Computed values

Formula	Space group	System	observed	Theory	Remark	Result
zinc metasilicate	R-3c	-	ZnSiO3 (phase not stated): formation enthalpy -1260 kJ/mol (298 K)	r2SCAN	doubtful: it includes the strain energy of another functional's geometry	energy of formation -2.15 eV/atom
Zn2STe	R3m	-0.5% uniaxial deformation along [0001]	-	PBE+U	-	volume 24.3 Å³/atom
AgCu2Al	P-3m1	-	-	EAM (force field)	without LO-TO splitting	top optical phonon 265 cm-1
AlNiBN	P4/nmm	-	-	r2SCAN	-	computed band gap 0.00 eV
chalcopyrite zinc tin arsenide	I-42d	-	volume 25.04 Å³/atom (diffraction)	PBEsol	-	volume 25.1 Å³/atom
ScAuGe	P63mc	-	a = 4.308 Å (Guinier powder X-ray diffraction)	PBEsol	-	lattice constant a 4.310 Å; lattice constant c 6.786 Å; density 9.568 g/cm³; mean distance to the nearest neighbour 2.659 Å; shortest distance from Ge to its first shell of neighbours 2.576 Å; longest distance from Ge to its first shell of neighbours 3.195 Å
TiAg2Al	P4mm	-	-	WC	-	computed band gap 0.00 eV
KBiS2	R-3m	-	KBiS2 (alloy, Fm-3m): band gap 1.23 eV (diffuse reflectance)	PBE	-	computed smallest direct gap 1.809 eV
Tl2CdCl4	I4/mmm	-	-	vdW-DF2	-	mean electron mass 0.46 m_e
B3N2P	I-4m2	+2% biaxial strain in the (100) plane, other dimensions held	-	AM05	-	energy relative to the unstrained cell 12.95 meV/atom; mean in-plane stress, positive in tension 13.46 GPa
HfTiN2	P-6m2	-	-	r2SCAN	-	phonon-limited resistivity at 300 K 24.3 μΩ cm
Ni3Si	Pm-3m	at 6 GPa	-	r2SCAN	-	volume 10.2 Å³/atom
NiSi2	Fm-3m	-	-	LDA	-	density of states within about 0.2 eV of the Fermi level 0.295 states/eV per atom; mean Fermi velocity 6.775 10⁵ m/s
K	Fm-3m	-	K (Im-3m): plasma energy 3.9 eV	RPBE	-	density of states within about 0.2 eV of the Fermi level 0.756 states/eV per atom; mean Fermi velocity 8.098 10⁵ m/s; Drude plasma energy (mean over directions) 4.217 eV; resistivity times mean free path, ρλ (mean over directions) 21.84 10⁻¹⁶ Ω m²
RuIrAgCu	P3m1	-	-	optB86b-vdW	-	volume 14.3 Å³/atom
white tin (tin)	-	ε_biax = +1.6% in the (001) plane	-	WC	-	lowest optical phonon at the zone centre (negative if imaginary) 28.95 cm⁻¹
GaAl2P2As	I-4m2	-	-	WC	doubtful	mean electron mass 0.33 m_e
NaIn	Fd-3m	+2.4% biaxial strain in the (001) plane, other dimensions held	-	PBEsol	-	resistivity times mean free path, ρλ (in the basal plane) 27.78 10⁻¹⁶ Ω m²; resistivity times mean free path, ρλ (along c) 30.14 10⁻¹⁶ Ω m²; energy relative to the unstrained cell 4.527 meV/atom; mean in-plane stress, positive in tension 1.159 GPa
tetragonal PbTiO3	P4mm	-	Debye temperature 337 K (polycrystal, calorimetric, specific heat)	PBEsol	-	elastic Debye temperature 344.4 K
rhombohedral sodium azide	-	-	-	PBEsol	-	hole mass (harmonic mean over directions) 2.232 m_e; elastic constant C11 34.97 GPa; elastic constant C12 12.68 GPa; elastic constant C13 20.34 GPa; elastic constant C33 96.12 GPa
HfMoVC2	R3m	-	-	r2SCAN	-	resistivity times mean free path, ρλ (in the basal plane) 16.62 10⁻¹⁶ Ω m²; resistivity times mean free path, ρλ (along c) 18.29 10⁻¹⁶ Ω m²; Poisson's ratio (Hill average) 0.248; longitudinal speed of sound in a polycrystal 6.652 km/s; transverse speed of sound in a polycrystal 3.850 km/s; elastic Debye temperature 555.1 K
L21 ScAu2Al	-	-	-	PBEsol	-	volume 17.2 Å³/atom
beta1-Cu3Al	Fm-3m	+2.4% biaxial strain in the (001) plane	-	r2SCAN	-	density of states within about 0.2 eV of the Fermi level 0.254 states/eV per atom; mean Fermi velocity 12.21 10⁵ m/s; Drude plasma energy (mean over directions) 9.267 eV; Drude plasma energy (in the basal plane) 9.310 eV; Drude plasma energy (along c) 9.181 eV; resistivity times mean free path, ρλ (mean over directions) 7.147 10⁻¹⁶ Ω m²
YCu2In	Fm-3m	cell parameters taken from YAg2In	-	PBEsol	-	lowest optical phonon at the zone centre (negative if imaginary) 73.27 cm⁻¹